Experiment gives Ga2AlN3 (alloy, P63mc) a band gap of 4.09 eV (film, photoluminescence peak).
Q: What does r2SCAN give for Ga2AlN3 [P3m1] (+2.4% uniaxial deformation along [0001])?
A: The computed E_g is 2.75 eV.

Task: estimate the PBEsol result for WSnS2Te2 [Imm2] (+1% biaxial strain parallel to (100)).
Answer: average volume per atom 28.1 Å³/atom

Q: What does PBEsol give for HfZrNbN3 [P-3m1] (+1.5% biaxial strain parallel to (0001))?
A: The DOS near E_F (about ±0.4 eV) is 0.356 states/eV per atom, the E_strained − E_unstrained is 7.137 meV per atom and the avg. in-plane stress (+ = tension) is 7.123 GPa.

Task: estimate the PBEsol result for WMoCo2 [Cmmm] (in the unit cell of TaMoCo2).
Answer: DOS near E_F (about ±0.2 eV) 0.707 states/eV per atom, avg. Fermi velocity v_F 4.228 10⁵ m/s and highest spin moment of any atom 0.000 Bohr magnetons

Q: What does LDA give for PbHg4S5 [Imm2] (+1% biaxial strain in the (100) plane)?
A: The computed E_g is 1.02 eV.

Q: What does PBEsol give for TiSiO4 [P2] (+1.6% uniaxial deformation along [010])?
A: The maximum distance from O to its first-shell neighbors is 1.815 Å and the mean ε_trans is -0.167 %.

Experimentally, unstrained AlSb (F-43m) has a volume of 28.86 Å³/atom (diffraction).
Q: What does RPBE give for AlSb [F-43m] (+4.5% biaxial strain parallel to (111))?
A: The average volume per atom is 33.0 Å³/atom.

Q: What does GW (G0W0 from PBE) give for zinc-blende SiGe?
A: The computed minimum direct band gap is 2.463 eV.

Task: estimate the HSE06@PBE result for CdAlGaS4 [P2] (remark: doubtful: the step to a band edge, which was taken from another method's bands, may not hold here).
Answer: computed E_g 3.41 eV

Task: estimate the optB88-vdW result for Sb2TeSe [R-3m] (remark: doubtful: it relaxed to a cell whose proportions differ from the given one's by over 8%).
Answer: minimum optical phonon frequency ω_min at the Γ point (imaginary modes negative) 78.28 cm^-1

Task: estimate the PBEsol result for AgAlAs2P2 [C2] (at p = 0.5 GPa).
Answer: lattice parameter along the a axis 10.19 Å, b lattice parameter 4.306 Å, c lattice constant 7.164 Å, density ρ 4.751 g/cc, average distance from each atom to its closest neighbor 2.367 Å and min. Al–1NN distance 2.401 Å

Task: estimate the PBE+U result for Ag3AuV2O6 [Pc].
Answer: ΔH_f -1.31 eV atom⁻¹

Task: estimate the r²SCAN+rVV10 result for paraelectric SbSI (+2.4% [010] uniaxial strain, lateral dimensions fixed) (remark: doubtful).
Answer: directional harmonic mean hole mass ⟨1/m_h*⟩⁻¹ 0.576 m₀

Task: estimate the Tersoff (force field) result for cubic GaAs (-0.8% biaxial strain parallel to (001)).
Answer: minimum optical phonon frequency ω_min at the Γ point (imaginary modes negative) 352.9 cm^-1

Task: estimate the PBE result for Ni2Cu3Al2 [R3m] (-3% biaxial strain parallel to (0001)).
Answer: DOS near E_F (about ±0.2 eV) 0.489 states/eV per atom

Task: estimate the LDA result for Ge2OF2 [C2/m].
Answer: average volume per atom 14.5 Å³/atom

Task: estimate the PBE result for TiGeO4 [Cmmm] (+2% biaxial strain in the (100) plane).
Answer: maximum distance from Ti to its first-shell neighbors 2.059 Å and out-of-plane strain normal to (100) -0.788 %

Q: What does MACE-MPA-0 (machine-learned potential) give for Fe3Co3AsP2 [Pm]?
A: The ΔH_f is -0.40 eV atom⁻¹.

Task: estimate the LDA result for LiSbSe2 [Cm] (under biaxial strain of +3% in the (001) plane, other dimensions fixed).
Answer: E_strained − E_unstrained 14.76 meV per atom and avg. in-plane stress (+ = tension) 3.239 GPa

Q: What does HSE06@PBE give for Cd4S3Se [Pm]?
A: The computed E_g is 1.83 eV.

Task: estimate the PBEsol result for NiAs-type CrSe (remark: not the ground state).
Answer: magnetic moment 1.89 Bohr magnetons per atom

Task: estimate the HSE06@PBE result for Be4Se3S [P-43m] (-3% biaxial strain parallel to (111)).
Answer: computed E_g 3.18 eV

Q: What does rSCAN give for perovskite KZnF3?
A: The average electron effective mass is 0.46 m₀.

Q: What does PET-OMat-S (machine-learned potential) give for Hf2ZrWN4 [P2/m]?
A: The bulk modulus B_0 is 278 GPa.

Task: estimate the PBEsol result for ScAgS2 [R3m] (+3% [0001]/[11-20] shear strain).
Answer: average distance from each atom to its closest neighbor 2.480 Å, min. Sc–1NN distance 2.525 Å and maximum distance from Sc to its first-shell neighbors 2.620 Å

Task: estimate the PBEsol result for P2Se5 [Fdd2] (+1.2% biaxial strain parallel to (100)).
Answer: average electron effective mass 0.52 m₀

Q: What does PBE give for Ga2AlBAs4 [P3m1] (-4.5% uniaxial deformation along [1-100])?
A: The average volume per atom is 20.7 Å³/atom.

Q: What does r2SCAN give for Hf4Ni7Ge6 [Im-3m] (+0.8% uniaxial strain along [001])?
A: The average volume per atom is 14.2 Å³/atom.

Task: estimate the r2SCAN result for PbFeO2 [P4/mmm].
Answer: DOS near E_F (about ±0.2 eV) 0.221 states/eV per atom, avg. Fermi velocity v_F 3.272 10⁵ m/s, spin polarization P close to the Fermi level -55.82 % and highest spin moment of any atom 3.466 Bohr magnetons

Measurements on Ru (hcp, P63/mmc) find a shear modulus of 173 GPa and a Young's modulus of 414 GPa (293 K, static).
Q: What does PBEsol give for Ru [Fm-3m]?
A: The DOS near E_F (about ±0.2 eV) is 1.045 states/eV per atom, the avg. Fermi velocity v_F is 6.957 10⁵ m/s, the arithmetic mean of the Voigt and Reuss shear moduli is 208.0 GPa, the modulus of elasticity (Hill average) is 519.0 GPa, the elastic tensor component C11 is 525.2 GPa and the elastic tensor component C12 is 251.1 GPa.

Q: What does LDA give for SnSSe [P63mc] (+1.6% biaxial strain parallel to (0001))?
A: The E_strained − E_unstrained is 4.908 meV per atom and the avg. in-plane stress (+ = tension) is 2.090 GPa.

Task: estimate the HSEsol result for TiSiC2 [Cm] (+0.8% biaxial strain parallel to (001)).
Answer: computed E_g 1.65 eV